Simulation summary

1. NaLiO in P4/nmm: HSE06 hybrid DFT computed VBM–CBM gap 4.98 eV
2. SbF3 in Imm2: HSE06+D3 computed VBM–CBM gap 6.63 eV; vs experiment: SbF3 (Ama2): optical gap 4.3 eV (UV-vis-NIR absorption edge)
3. KAcO₂ in R-3m, #166: HSE06 hybrid DFT computed VBM–CBM gap 4.54 eV
4. LiAuI₄ in P2₁/c, #14: HSE06 hybrid DFT computed VBM–CBM gap 1.22 eV
5. RbTl₂Cr₃O₁₂ in C2/m, #12: DD-r2SCANH with spin-orbit coupling computed VBM–CBM gap 3.79 eV
6. PbGa2Br8 in C2/m: HSE06 hybrid DFT computed VBM–CBM gap 4.02 eV
7. ordered Cd₀.₇₅Zn₀.₂₅GeO₃ in R-3, #148: DD-r2SCANH with spin-orbit coupling computed VBM–CBM gap 4.62 eV
8. thallium indium diselenide (TlInSe₂) in P6₃/mmc, #194: HSE06 hybrid DFT computed VBM–CBM gap 0.88 eV; vs experiment: TlInSe2 (I4/mcm): band gap 1.1 eV